1. WMoS4 [P-6m2]: LDA computed largest E_g near the Fermi energy 0.736 eV, computed gap between the highest occupied and lowest unoccupied levels 0.736 eV; vs measured: WMoS4 (alloy, P63/mmc): band gap = 1.4 eV (photoluminescence at ambient conditions)
2. Cs4PBr [R-3m, rhombohedral]: PBE elastic stiffness constant C44 3.86 GPa
3. GeSiO4 [I-4], Ga substituting for Si, 1 in 5: LDA cell spin magnetic moment 1 Bohr magnetons, maximum spin magnetic moment on a single atom 0.124 Bohr magnetons
4. Heusler VMn2Al [Fm-3m]: MACE-MPA-0 (machine-learned potential) volume 12.2 A^3/atom
5. PdPt3SiGe3 [I4mm]: PET-OMAD-S (machine-learned potential) formation enthalpy -0.48 eV/atom
6. alpha-quartz silica, (10-10) face, film thickness 11.6 Å: PBE surface energy γ 2.36 J/m2; vs measured: surface energy = 1.03 J/m² (quartz, (10-10) face)
7. ordered Hf0.5Zr0.5C [P4/mmm, tetragonal], (110) face, film thickness 9.3 Å: revPBE computed electronic band gap 0.00 eV
8. Au [Fm-3m], (111) surface, 14.4 Å film: PBE surface energy γ 0.72 J/m2; vs measured: Au (Fm-3m): mean surface energy = 1.39 J/m² (at the melting point)
9. orthorhombic palladium monogermanide, (010) face, film thickness 5.3 Å: r2SCAN+rVV10 electronic density of states near the Fermi level (within about 0.4 eV) 0.422 states/eV per atom
10. VSiC2 [P63mc, hexagonal], neutral silicon antisite on the carbon site (Si(C)) (next to 3 Si and 1 V), 32 atoms per supercell: PBE electronic density of states near the Fermi level (within about 0.4 eV) 0.533 states/eV per atom
11. FeNi3B4 [Pm, monoclinic], cobalt on the iron site (Co(Fe)), 1-in-4 replacement: PBEsol electronic density of states near the Fermi level (within about 0.4 eV) 0.415 states/eV per atom, spin polarization ratio near the Fermi energy -3.21 %, cell spin magnetic moment 0.913 Bohr magnetons, maximum spin magnetic moment on a single atom 0.535 Bohr magnetons
12. CoPdNi, (11-20)-cut slab, slab thickness of about 8 Å: PW91 electronic density of states near the Fermi level (within about 0.2 eV) 1.157 states/eV per atom, spin polarization ratio near the Fermi energy -74.00 %, maximum spin magnetic moment on a single atom 2.045 Bohr magnetons
13. BiSbS3, lead on the bismuth site (Pb(Bi)) in a sheet, 1-in-4 replacement: LAK maximum spin magnetic moment on a single atom 0.138 Bohr magnetons
14. CrSiTe3 [R-3], sheet, 1 layer: rev-vdW-DF2 cleavage energy E_cl 0.32 J/m2
15. ordered Mg0.75Cd0.25O [P-43m, cubic]: MACE-MPA-0+D3(BJ) (machine-learned potential) formation enthalpy -2.38 eV/atom
16. IrPdGe [P4/nmm, tetragonal], neutral germanium monovacancy (V(Ge)), 24 atoms per supercell: r2SCAN electronic density of states near the Fermi level (within about 0.4 eV) 0.723 states/eV per atom
17. Ni2CuSn [Ama2, orthorhombic], (010) face, film thickness 9.2 Å: r2SCAN+rVV10 (remark: doubtful: it includes the strain energy of another functional's geometry) surface energy γ 1.58 J/m2
18. HfSnO4 [Cmmm, orthorhombic], (010) face, film thickness 13.8 Å: HSE06@PBE computed electronic band gap 3.51 eV
19. TaMoN2 [P3, trigonal], indium on the molybdenum site (In(Mo)) (site 2 of 3), 1-in-9 replacement: r2SCAN electronic density of states near the Fermi level (within about 0.4 eV) 0.418 states/eV per atom
20. WRuP2 [Pmn21, orthorhombic], (010) face, film thickness 5.8 Å: PET-MAD-S 1.6 (machine-learned potential) surface energy γ 2.38 J/m2
21. Ta3As2P [Imm2], (010) surface, 10.2 Å film: PBEsol surface energy γ 2.84 J/m2
22. C15 YIr2 [Fd-3m, cubic], palladium on the iridium site (Pd(Ir)), 1-in-16 replacement: r2SCAN electronic density of states near the Fermi level (within about 0.4 eV) 0.654 states/eV per atom
23. Al2In2GaP5 [Pm, monoclinic], neutral indium monovacancy (V(In)) (site 4 of 4), 40 atoms per supercell: PBE (remark: doubtful: the moment doesn't fit the electron count, so bands are partly filled on this k-mesh) cell spin magnetic moment 0.565 Bohr magnetons, maximum spin magnetic moment on a single atom 0.089 Bohr magnetons
24. KAg3 [Pm-3m, cubic]: PBE computed electronic band gap 0.00 eV
25. zinc-blende SiGe [F-43m]: PBEsol calculated density 3.933 g/cm³, mean NN distance 2.399 Å, average distance from Si to its 4 nearest neighbors 2.399 Å, average distance from Ge to its 4 nearest neighbors 2.399 Å
26. AgBiPCl [R3m, rhombohedral]: PBEsol+D3 formation enthalpy -0.26 eV/atom
27. ordered Ga0.25Al0.75N [P-43m, cubic], neutral nitrogen monovacancy (V(N)), supercell size: 32 atoms, reference: pure elements: PBE (remark: doubtful: it includes the strain energy of another functional's geometry) formation energy E_f 5.42 eV
28. Au7Cu [C2/m], neutral Au vacancy (site 3 of 4), 24-atom cell, Au-rich: LDA (remark: doubtful: it includes the strain energy of another functional's geometry) formation energy E_f 1.83 eV
29. strontium nitride fluoride, (11-20)-cut slab, ~8 Å thick ({110} of the parent cubic lattice), outermost F replaced by Br: PBE computed min. direct gap 0.753 eV
30. HfSnSSe3 [P3m1, trigonal], antimony on the selenium site (Sb(Se)) (site 1 of 3), 1-in-12 replacement: PBE+D3(BJ) (remark: doubtful: the moment doesn't fit the electron count, so bands are partly filled on this k-mesh) cell spin magnetic moment 0.766 Bohr magnetons, maximum spin magnetic moment on a single atom 0.129 Bohr magnetons
31. Ti2VMoN2 [Imm2], (100) surface, 4.0 Å film: r2SCAN surface energy γ 1.89 J/m2
32. NaLiCdSiO4 [Pmm2, orthorhombic]: PBEsol (remark: doubtful) directionally averaged hole effective mass (harmonic mean) 1.404 m_e